DFT results

r2SCAN meta-GGA gives Sr4CuO5 (I4/m) a ρ of 5.236 g cm⁻³, an average nearest-neighbor distance ⟨dNN⟩ of 2.318 angstrom, a cell parameter a of 7.784 angstrom, a lattice parameter c of 5.171 angstrom and an average nearest-neighbor distance at the 6-coordinate Sr site of 2.547 angstrom.
r2SCAN meta-GGA predicts that tetragonal InB3P4 (P-4m2) has a ρ of 3.886 g cm⁻³, an average nearest-neighbor distance ⟨dNN⟩ of 2.063 angstrom, a cell parameter a of 3.373 angstrom, a lattice parameter c of 10.18 angstrom and an average nearest-neighbor distance at the 4-coordinate B site of 2.013 angstrom.
r2SCAN meta-GGA predicts that TiNbRh6In4 (Pmmm) has a ρ of 10.37 g cm⁻³ and an average nearest-neighbor distance ⟨dNN⟩ of 2.714 angstrom.
r2SCAN meta-GGA gives orthorhombic Sn4C3O (Cmmm) a ρ of 7.833 g cm⁻³, an average nearest-neighbor distance ⟨dNN⟩ of 2.372 angstrom, a cell parameter a of 6.826 angstrom, a cell length b of 9.576 angstrom, a lattice parameter c of 3.418 angstrom and an average nearest-neighbor distance at the 6-coordinate Sn site of 2.409 angstrom.
r2SCAN meta-GGA gives YScN2 (R-3m) a ρ of 5.149 g cm⁻³ and an average nearest-neighbor distance ⟨dNN⟩ of 2.333 angstrom.
Experimentally, CaGe2O5 (P-1) has c = 6.862 Å (powder X-ray diffraction, on the paper's own axes). Experimentally, CaGe2O5 (phase not stated) has a density of 4.86 g/cm³. r2SCAN meta-GGA gives triclinic CaGe2O5 (P-1) a ρ of 4.823 g cm⁻³, an average nearest-neighbor distance ⟨dNN⟩ of 1.841 angstrom, a cell parameter a of 5.431 angstrom, a cell length b of 5.550 angstrom, a lattice parameter c of 6.891 angstrom and an average nearest-neighbor distance at the 7-coordinate Ca site of 2.436 angstrom.
DFT (PBEsol) predicts that triclinic BiPTe2S4 (P1) (at a pressure of 8 GPa) has a ρ of 6.249 g cm⁻³, an average nearest-neighbor distance ⟨dNN⟩ of 2.340 angstrom, a shortest Te nearest-neighbour distance of 2.496 angstrom, a longest center-to-vertex distance in the Te coordination polyhedron of 2.885 angstrom and a volume change of -24.16 %.
r2SCAN meta-GGA gives VPtGa (P63/mmc) (remark: not the ground state; doubtful) a ρ of 12.20 g cm⁻³, an average nearest-neighbor distance ⟨dNN⟩ of 2.549 angstrom, a cell parameter a of 4.332 angstrom, a lattice parameter c of 5.291 angstrom and an average nearest-neighbor distance at the 11-coordinate Pt site of 2.706 angstrom.
HSE06 hybrid DFT predicts that monoclinic LuSbO4 (P21/c) has a ρ of 8.201 g cm⁻³, an average nearest-neighbor distance ⟨dNN⟩ of 1.996 angstrom, a cell parameter a of 7.553 angstrom, a cell length b of 5.274 angstrom, a lattice parameter c of 7.421 angstrom and a lattice angle β of the conventional cell of 98.83 deg.
r2SCAN meta-GGA predicts that hexagonal Cr2ZnN (P63/mmc) has a ρ of 7.189 g cm⁻³, an average nearest-neighbor distance ⟨dNN⟩ of 2.115 angstrom, a cell parameter a of 2.742 angstrom, a lattice parameter c of 13.01 angstrom and an average nearest-neighbor distance at the 3-coordinate Cr site of 1.932 angstrom.
DFT (PBEsol) predicts that orthorhombic FeAs3O7 (C2221) (remark: not the ground state) has a ρ of 5.414 g cm⁻³, an average nearest-neighbor distance ⟨dNN⟩ of 1.909 angstrom, a cell parameter a of 7.118 angstrom, a cell length b of 9.678 angstrom, a lattice parameter c of 6.991 angstrom and a mean first-shell distance ⟨R⟩ for the As site of 2.183 angstrom.
DFT (PBEsol) predicts that cubic Sr2NbIrO6 (Fm-3m) has a ρ of 7.388 g cm⁻³, an average nearest-neighbor distance ⟨dNN⟩ of 2.138 angstrom, a cell parameter a of 7.938 angstrom and an average nearest-neighbor distance at the 12-coordinate Sr site of 2.807 angstrom.
r2SCAN meta-GGA gives Zn2TaN3 (C2/m) a ρ of 9.367 g cm⁻³, an average nearest-neighbor distance ⟨dNN⟩ of 2.121 angstrom, a cell parameter a of 5.399 angstrom, a cell length b of 9.272 angstrom, a lattice parameter c of 5.354 angstrom and a lattice angle β of the conventional cell of 110.6 deg.
r2SCAN meta-GGA predicts that rhombohedral Zr5O8 (R-3m) has a ρ of 5.588 g cm⁻³, an average nearest-neighbor distance ⟨dNN⟩ of 2.152 angstrom, a cell parameter a of 6.516 angstrom, a lattice parameter c of 14.16 angstrom and a mean first-shell distance ⟨R⟩ for the O site of 2.189 angstrom.
r2SCAN+rVV10 gives monoclinic C6H18I2N2Pd (C2/m) a ρ of 2.413 g cm⁻³, an average nearest-neighbor distance ⟨dNN⟩ of 1.217 angstrom, a cell parameter a of 9.340 angstrom, a cell length b of 9.288 angstrom, a lattice parameter c of 7.593 angstrom and a lattice angle β of the conventional cell of 91.88 deg.
HSE06 hybrid DFT gives monoclinic Bi3SbTe3 (P21/m) a ρ of 7.208 g cm⁻³, an average nearest-neighbor distance ⟨dNN⟩ of 2.956 angstrom, a cell parameter a of 9.221 angstrom, a cell length b of 4.420 angstrom, a lattice parameter c of 12.84 angstrom and a lattice angle β of the conventional cell of 95.03 deg.
HSE06 hybrid DFT predicts that Cd3Pb5O8 (Cm) has a ρ of 8.524 g cm⁻³, an average nearest-neighbor distance ⟨dNN⟩ of 2.180 angstrom, a cell parameter a of 10.21 angstrom, a cell length b of 9.742 angstrom, a lattice parameter c of 7.393 angstrom and a lattice angle β of the conventional cell of 127.3 deg.
Measurements on SrZrO3 (I4/mcm) find a density of 5.3 g/cm³ (tetragonal perovskite, 1173 K, theoretical density) and a = 5.85, c = 8.295 Å (tetragonal, high-temperature form, above 900 C). DFT (PBEsol) predicts that tetragonal perovskite SrZrO3 has a ρ of 5.481 g cm⁻³, an average nearest-neighbor distance ⟨dNN⟩ of 2.187 angstrom, a cell parameter a of 5.744 angstrom, a lattice parameter c of 8.332 angstrom and an average nearest-neighbor distance at the 6-coordinate Zr site of 2.087 angstrom.
r2SCAN meta-GGA gives orthorhombic GeIn2S2Te2 (Pmm2) (at a pressure of 0.5 GPa) a ρ of 5.649 g cm⁻³, an average nearest-neighbor distance ⟨dNN⟩ of 2.571 angstrom and a mean first-shell distance ⟨R⟩ for the In site of 2.867 angstrom.
r2SCAN meta-GGA gives ZnAl2HfN4 (Pm) a ρ of 6.185 g cm⁻³, an average nearest-neighbor distance ⟨dNN⟩ of 1.918 angstrom, a cell parameter a of 5.287 angstrom, a cell length b of 3.268 angstrom, a lattice parameter c of 5.499 angstrom and a lattice angle β of the conventional cell of 90.54 deg.
Experiment gives HfSi (FeB type, Pnma) a density of 10.27 g/cm³. r2SCAN meta-GGA gives cubic HfSi (Fm-3m) a ρ of 8.999 g cm⁻³, an average nearest-neighbor distance ⟨dNN⟩ of 2.671 angstrom, a cell parameter a of 5.342 angstrom and a shortest interatomic distance involving Hf of 2.671 angstrom.
r2SCAN meta-GGA predicts that monoclinic Ba3Ga4Pb2 (C2/m) has a ρ of 6.389 g cm⁻³, an average nearest-neighbor distance ⟨dNN⟩ of 2.907 angstrom, a cell parameter a of 13.15 angstrom, a cell length b of 4.619 angstrom, a lattice parameter c of 9.496 angstrom and a lattice angle β of the conventional cell of 94.99 deg.
r2SCAN meta-GGA gives tetragonal SrGa4Ge3 (P4/mmm) a ρ of 5.590 g cm⁻³, an average nearest-neighbor distance ⟨dNN⟩ of 2.746 angstrom, a cell parameter a of 4.170 angstrom, a lattice parameter c of 9.986 angstrom and an average nearest-neighbor distance at the 4-coordinate Ga site of 2.685 angstrom.
r2SCAN meta-GGA predicts that trigonal Ta2NbSiC4 (P3m1) has a ρ of 8.392 g cm⁻³, an average nearest-neighbor distance ⟨dNN⟩ of 2.009 angstrom, a cell parameter a of 3.304 angstrom, a lattice parameter c of 11.11 angstrom and an average nearest-neighbor distance at the 4-coordinate Nb site of 2.084 angstrom.